First-principles data

| Crystal | Symmetry | Case | observed | Theory | Remark | Result |
|---|---|---|---|---|---|---|
| cubic Sn3Ge4C | P-43m, #215 | - | - | LDA | - | volume per atom 22.6 Å³/atom |
| monoclinic ordered Al0.5In0.5N | Cm, #8 | - | - | PBE | - | In–neighbour distance averaged over the 4 closest atoms 2.181 Å |
| trigonal ordered Al0.5Ga0.5Sb | P3m1, #156 | - | - | PBEsol | - | cell parameter a 4.327 Å; c-axis length 7.137 Å; density ρ 4.882 g/cm3; mean distance to the closest neighbouring atom 2.655 Å; Al–neighbour distance averaged over the 4 closest atoms 2.663 Å |
| RhPd | - | (110) film, about 8 Å thick ({100} on the underlying cubic axes), with Ag for the outermost Pd | - | WC | - | work function Φ 4.86 eV |
| tetragonal KLiSnN2 | P-4m2, #115 | - | - | WC | - | ΔH_f -0.09 eV/atom |
| PtS2 | - | isolated sheet | - | revPBE | - | CBM depth below vacuum 4.29 eV |
| (100)-oriented tetragonal Ni6SiSe2 surface | I4mm, #107 | 5.3 Å thick layer | - | PBEsol | - | mean distance to the closest neighbouring atom 2.309 Å; film thickness (nucleus to nucleus) 4.199 Å; shortest interatomic distance 2.256 Å |
| monoclinic InAl4BN6 | Cm, #8 | - | - | MACE-MPA-0 (machine-learned potential) | - | ΔH_f -0.97 eV/atom |
| rhombohedral Zr2PtNiSn2 | R3m, #160 | - | - | PBE | - | second-order elastic constant C13 82.37 GPa; second-order elastic constant C33 219.5 GPa; second-order elastic constant C44 67.89 GPa |
| (10-10)-oriented wurtzite CdTe surface | - | 12.1 Å thick layer | CdTe (F-43m): ionisation energy = 5.9 eV (photoemission threshold) | HSE06@PBE | - | ionisation energy 5.74 eV |
| trigonal TiSSe | P3m1, #156 | - | - | LDA | - | average DOS within approximately ±0.2 eV of the Fermi level 0.260 states/eV per atom; avg. Fermi velocity v_F 3.932 10⁵ m/s |
| RuRh | P-6m2 | (11-20) surface, 5.4 Å film | - | PBEsol | - | mean distance to the closest neighbouring atom 2.550 Å; film thickness (nucleus to nucleus) 3.952 Å; shortest interatomic distance 2.531 Å |
| In2CS | R3m | - | - | PBE | without LO-TO splitting | highest optical phonon frequency at Γ 512 cm^-1 |
| MoNi | P4/mmm | (110) surface, 7.4 Å film | - | SevenNet-l3i5 (machine-learned potential) | - | specific surface energy 2.12 J m-2 |
| 3R-MoSe2 | R3m | sheet, 1 layer | bulk MoSe2 (P63/mmc): smallest direct gap = 1.54 eV (spectroscopic ellipsometry) | optB88-vdW | - | calculated minimum direct band gap 1.415 eV |
| orthorhombic InGaAsSb | Pmm2, #25 | substitutional Sn impurity at the Ga site (Sn_Ga), 1/8 substitution | - | PBEsol | - | cell parameter a 4.364 Å; unit-cell parameter b 4.322 Å; c-axis length 6.138 Å; average bond length at the dopant site (4 nearest neighbors) 2.761 Å; per-atom volume change ΔV/V_0 2.099 % |
| A15 Nb3Ge | - | substitutional Al impurity at the Ge site (Al_Ge), 1/8 substitution | - | PBE | doubtful: the average over energy may be far from the value at the Fermi level itself, and can even change the other way | average DOS within approximately ±0.4 eV of the Fermi level 1.087 states/eV per atom |
| orthorhombic Mg3STe2 | Immm, #71 | - | - | PET-MAD-S 1.6 (machine-learned potential) | - | volume per atom 23.4 Å³/atom |
| CoNiTi2O6 | R3 | - | - | rigid-ion Morse (force field) | not the ground state | G_H 77.47 GPa; polycrystalline Young's modulus (Hill) 201.0 GPa; maximum phonon frequency at Γ (simulation cell) 795.9 cm^-1; mixing energy relative to NiTiO3 and CoTiO3 in the R-3 structure 0.346 meV/atom; ν (Hill average) 0.297; speed of sound (longitudinal, polycrystalline) 7.410 km/s |
| Al2Bi2Te3 | R-3m | Se substituting for Te (3-fold site), 1 in 12 | - | PBEsol | - | cell parameter a 4.058 Å; c-axis length 41.51 Å; average bond length at the dopant site (3 nearest neighbors) 2.543 Å; per-atom volume change ΔV/V_0 -1.083 % |
| monoclinic Be2Al3GaO8 | Pm, #6 | neutral vacant Al site (Va_Al) (site 1 of 3), supercell of 42 atoms | - | PW91 | - | calculated largest spacing between adjacent energy levels near the Fermi level 2.964 eV; calculated E_LUMO − E_HOMO 0.000 eV |
| (110)-oriented cubic LaAu surface | Pm-3m, #221 | 5.3 Å thick layer | - | PBEsol | - | specific surface energy 0.82 J m-2 |
| δ-TiN | - | substitutional Sn impurity at the Ti site (Sn_Ti), 1/16 substitution | - | PBE | - | ΔE_sub 6.52 eV |
| (100)-oriented monoclinic YNbO4 surface | P21, #4 | 10.2 Å thick layer | - | vdW-DF-C09 | doubtful: it includes the strain energy of another functional's geometry | specific surface energy 1.37 J m-2 |